DFT results

We ran rev-vdW-DF2 on CdTeMoO6 (No. 113) and found that its volume per atom is 14 Å3/atom. Experimentally, it has a volume of 14.05 Å³/atom (diffraction).

When a sheet of HfS2 is calculated with HSE06@PBE, the calculated smallest valence-to-conduction band gap at the same k-point is 3.186 eV.

We ran DFT (PBE) on a sheet of BiAsSe2Te and found that its ⟨dNN⟩ is 2.770 Å, its separation of the outermost nuclei along the surface normal is 7.109 Å, its lattice constant a is 4.090 Å, its unit cell dimension b is 7.156 Å and its average As-site bond length (6 nearest neighbors) is 2.875 Å.

We ran PET-OMAD-S (machine-learned potential) on Al4P2NSb (No. 25) and found that its volume per atom is 19 Å3/atom.

We ran PBE+D4 on InGa3Se4 (No. 156) and found that its E_form is -0.5 eV per atom.

We ran hybrid DFT (HSE06) on inverse perovskite Ca3SnO and found that its calculated band gap is 0.2 eV.

When Sc2AgCuCl8 (No. 81) is calculated with PW91, the calculated band gap is 2.1 eV.

We ran rev-vdW-DF2 on YAl4N5 (No. 166) and found that its calculated band gap is 0.4 eV.

When NiAs-type titanium arsenide (No. 194) is calculated with optB86b-vdW (remark: without LO-TO splitting), the top zone-centre optical mode is 272 cm⁻¹.

We ran DFT (r2SCAN) on WS2 (P63/mmc) (+3% uniaxial strain along [11-20]) and found that its ⟨ε∞⟩ is 11.38 and its isotropically averaged refractive index n(λ → ∞) is 3.373. Measurements on unstrained WS2 (3R, R3m) find an electronic permittivity of 6.8 (along c, 77 K, derived from reflectance at 0.83 um, liquid-nitrogen temperature). Measurements on unstrained WS2 (layered, uniaxial, P63/mmc) find a refractive index of 2.44 (at 1550 nm, along c, spectroscopic ellipsometry).

When Zn3SSeTe (Imm2) is calculated with DFT (PBEsol), the me* is 0.11 m0.

We ran DFT (r2SCAN) on Mg3FeAlO6 (No. 160) and found that its maximum atom-resolved spin moment is 4.140 μB.

We ran SevenNet-0 (machine-learned potential) on neodymium antimonide (NdSb) (No. 139) and found that its volume per atom is 33 Å3/atom. Experiment gives NdSb (Fm-3m) a volume of 31.70 Å³/atom (diffraction).

We ran PET-OMat-S (machine-learned potential) on WO3 (P4/nmm) (+0.75% biaxial strain in the (001) plane) (remark: doubtful) and found that its lowest q = 0 optical phonon frequency ν_opt (minus sign if imaginary) is -60.71 cm⁻¹.

We ran PET-OMAD-S (machine-learned potential) on PbHgSeTe (No. 25) (remark: without LO-TO splitting) and found that its top zone-centre optical mode is 134 cm⁻¹.

We ran AM05 on RbSr3AsSe2 (No. 123) (-1% isotropic strain within the (001) plane) and found that its average DOS within approximately ±0.2 eV of the Fermi level is 0.237 states/eV per atom, its E_strained − E_unstrained is 1.735 meV/atom and its average in-plane stress (tensile positive) is -0.728 GPa.

When Cu2SeTe (No. 187) (uniaxial strain ∥ [0001]: +0.8%) is calculated with PET-OMAD-S (machine-learned potential) (remark: without LO-TO splitting), the top zone-centre optical mode is 181 cm⁻¹.

We ran DFT (PBE) on Ti2N2O (No. 36) and found that its me* is 0.92 m0.

When Al2SeS (No. 187) (pressurized to 2 GPa) is calculated with PBE0@PBE, the calculated band gap is 2.4 eV.

When TiCo2Be (No. 225) is calculated with DFT (r2SCAN) (remark: doubtful), the average DOS within approximately ±0.2 eV of the Fermi level is 0.102 states/eV per atom.

We ran rev-vdW-DF2 on GeBiSb3S7 (No. 156) and found that its volume per atom is 24 Å3/atom.

We ran DFT (PBEsol) on Fe4Co (Fmmm) (+3% uniaxial strain along [100]) and found that its lattice constant a is 2.873 Å, its unit cell dimension b is 3.915 Å, its cell length c is 19.56 Å, its theoretical density is 8.525 g/cm3, its ⟨dNN⟩ is 2.422 Å and its min. Co–1NN distance is 2.418 Å.

When In2AlPSb2 (No. 8) (+1.6% isotropic strain within the (001) plane) is calculated with DFT (PBE), the E_strained − E_unstrained is 3.731 meV/atom and the average in-plane stress (tensile positive) is 1.214 GPa.

We ran DFT (LDA) on wurtzite zinc oxide (No. 186) and found that its volume per atom is 11 Å3/atom. Measurements on ZnO (P63mc) find a volume of 11.80 Å³/atom (diffraction).

We ran DFT (PBE) on a sheet of Bi2Te3 and found that its ionisation energy is 5.4 eV.

We ran PET-MAD-S 1.6 (machine-learned potential) on CSi7 (R3) (+0.8% biaxial strain in the (0001) plane) and found that its E_strained − E_unstrained is 1.321 meV/atom and its average in-plane stress (tensile positive) is 1.629 GPa.

When aluminum tantalate (AlTaO4) (No. 12) (+1.5% isotropic strain within the (001) plane) is calculated with DFT (PBE), the E_strained − E_unstrained is 5.776 meV/atom and the average in-plane stress (tensile positive) is 5.259 GPa.

When Co2TlS2 (No. 139) is calculated with PET-OMat-S (machine-learned potential), the E_form is -0.4 eV per atom.

When Heusler Ni2MnIn is calculated with SevenNet-0 (machine-learned potential), the volume per atom is 14 Å3/atom. In experiments on Ni2MnIn (Fm-3m), the volume is 13.96 Å³/atom (diffraction).

When Cu3Zn2S5 (No. 139) is calculated with SevenNet-l3i5 (machine-learned potential), the lowest q = 0 optical phonon frequency ν_opt (minus sign if imaginary) is 43.71 cm⁻¹.

When monoclinic hafnium oxide (No. 14) is calculated with MACE-MPA-0 (machine-learned potential), the bulk elastic modulus is 206 GPa. In the lab, it shows a bulk modulus of 195 GPa (X-ray diffraction under pressure).

When Hf2Si3C5 (No. 160) is calculated with MACE-MPA-0 (machine-learned potential), the volume per atom is 13 Å3/atom.